Task: estimate the PBEsol result for NiSn [P213].
Answer: average volume per atom 16 Å³ per atom
As measured, NiSn (P63/mmc) has a volume of 18.18 Å³/atom (diffraction).

Task: estimate the HSE06 result for CaLaCd2Si2 [Imm2].
Answer: average volume per atom 24 Å³ per atom

Q: What does PBEsol give for Y2Au2Zn [Cmmm]?
A: The average volume per atom is 22 Å³ per atom.

Task: estimate the r2SCAN result for Li3HF2 [P-3m1].
Answer: average volume per atom 8 Å³ per atom

Task: estimate the rVV10 result for ordered AgBr0.5Cl1.5 [Pm].
Answer: average volume per atom 25 Å³ per atom

Q: What does PET-OMAD-S (machine-learned potential) give for Cd5Cu [P4/mmm]?
A: The average volume per atom is 19 Å³ per atom.

Task: estimate the r2SCAN result for SrRhZn [P4/nmm].
Answer: average volume per atom 22 Å³ per atom

Task: estimate the r2SCAN result for Rh2CuAl5 [Pm].
Answer: average volume per atom 14 Å³ per atom

Task: estimate the PBEsol result for Sn3As2SeS5 [P1] (-1% biaxial strain in the (010) plane).
Answer: average volume per atom 25 Å³ per atom

Task: estimate the PBEsol result for CdSiN2 [I-42d].
Answer: average volume per atom 12 Å³ per atom

Task: estimate the r2SCAN result for Ta2Si [P-3m1].
Answer: average volume per atom 18 Å³ per atom

Task: estimate the MS-B86bl result for CaSn2Sb [P4/mmm] (-1.5% biaxial strain in the (001) plane).
Answer: average volume per atom 27 Å³ per atom

Q: What does HISS give for Pb2CdSnSe4 [P2/m]?
A: The average volume per atom is 27 Å³ per atom.

Task: estimate the HISS result for NaCl2 [C2/m] (remark: doubtful: it relaxed to a cell whose proportions differ from the given one's by over 8%).
Answer: average volume per atom 27 Å³ per atom

Q: What does r²SCAN+D3(BJ)-ATM give for Ca2SnSe4 [Pbam]?
A: The average volume per atom is 26 Å³ per atom.

Q: What does r²SCAN+SOC give for Ge2Si3C2 [R3m] (at 6 GPa)?
A: The average volume per atom is 14 Å³ per atom.

Q: What does BEEF-vdW give for Zr3CoNi2Ga3 [P-62m]?
A: The average volume per atom is 16 Å³ per atom.

Q: What does PBEsol give for La2CaTiO6 [R-3]?
A: The average volume per atom is 13 Å³ per atom.

Task: estimate the MACE-MPA-0+D3(BJ) (machine-learned potential) result for Ba3SiO [Imma] (at 3 GPa).
Answer: average volume per atom 28 Å³ per atom

Q: What does HSE06 give for La3PdAl3Si2 [P-62m]?
A: The average volume per atom is 22 Å³ per atom.

Task: estimate the rVV10 result for 1T-manganese diselenide [P-3m1].
Answer: average volume per atom 21 Å³ per atom
Measurements on MnSe2 (Pa-3) find a volume of 22.02 Å³/atom (diffraction).

Q: What does LDA give for NiAs-type niobium monosulfide (+2% uniaxial strain along [1-100])?
A: The average volume per atom is 15 Å³ per atom.
As measured, unstrained NbS (P63/mmc) has a volume of 15.42 Å³/atom (diffraction).

Task: estimate the Stillinger-Weber (force field) result for ordered HgSe0.25Te0.75 [P3m1].
Answer: average volume per atom 32 Å³ per atom

Q: What does AM05 give for CsAcTeSe [R3m]?
A: The average volume per atom is 42 Å³ per atom.

Q: What does PBEsol give for FeCo2PtN [P4/mmm]?
A: The average volume per atom is 11 Å³ per atom.

Q: What does HSEsol+SOC give for La2Pd2GeAs [P-6m2] (at 2 GPa)?
A: The average volume per atom is 22 Å³ per atom.

Q: What does PBEsol give for MnGa4 [Im-3m] (+1% biaxial strain in the (001) plane)?
A: The average volume per atom is 17 Å³ per atom.

Q: What does LDA give for CrB-type scandium monosilicide [Cmcm] (at 7.5 GPa)?
A: The average volume per atom is 16 Å³ per atom.

Q: What does r2SCAN give for Ba2LaRuO6 [R-3] (-0.75% biaxial strain in the (0001) plane) (remark: not the ground state)?
A: The average volume per atom is 16 Å³ per atom.
In experiments on unstrained Ba2LaRuO6 (P-1), the volume is 15.59 Å³/atom (diffraction).

Q: What does r2SCAN give for Rb3YCl6 [R-3]?
A: The average volume per atom is 35 Å³ per atom.

Q: What does OFR2 give for ordered Sc0.25Ga0.5Al0.25N [P3m1]?
A: The average volume per atom is 12 Å³ per atom.

Q: What does PBEsol give for Sc2ZnIn [Fm-3m]?
A: The average volume per atom is 20 Å³ per atom.